Calculated properties

As1 In3 P2 (P3m1) was studied in hybrid DFT (HSE06), where its calculated Eg equals 1.02 eV. Within PET-OMat-S (machine-learned potential), Cd2 La1 Zn3 (P6/mmm) is found to have an elastic constant C44 of 31.89 GPa, an isotropic Poisson ratio (VRH) of 0.297, a polycrystalline longitudinal sound velocity of 3.637 km s⁻¹, a polycrystalline transverse sound velocity of 1.956 km s⁻¹ and a Debye temperature ΘD from the average sound velocity of 235.0 K. Within DFT (r2SCAN), Cd4 Hg3 S6 Se1 (R3m) is found to have a cell parameter a of 4.197 Å, a c of 71.93 Å, a density ρ of 6.004 g/cm^3, a mean NN distance of 2.559 Å, a shortest Cd–neighbor distance in the first coordination shell of 2.547 Å and a largest Cd–ligand distance in the first coordination shell of 2.557 Å. Within RS-DDH, β-copper tetraiodomercurate is found to have a calculated Eg of 2.09 eV. Experiment gives Cu2HgI4 (I-42m) a band gap of 1.96 eV (film, optical measurement).